Computed values

Crystal  observed  Functional  Volume [Å³/atom]
K2NiF4-type distrontium ruthenate  volume 13.64 Å³/atom (diffraction)  SCAN  13.6